SrNbNO2 (I4cm, no. 108), +1% uniaxial strain parallel to [110] by r²SCAN+rVV10 -> calculated band gap 1.60 eV [observed: unstrained SrNbNO2 (alloy, I4/mcm): band gap = 1.9 eV (optical absorption edge)]
SiC (Imm2, no. 44) by r2SCAN meta-GGA -> lowest optical phonon at the zone centre (negative if imaginary) 268.5 cm⁻¹, mean lattice thermal conductivity at 300 K 223.5 W/(m K), mean lattice thermal conductivity at 300 K with a single isotope of each element 244.2 W/(m K) [observed: SiC (phase not stated): thermal conductivity = 4.9 W/(cm K) (substrate)]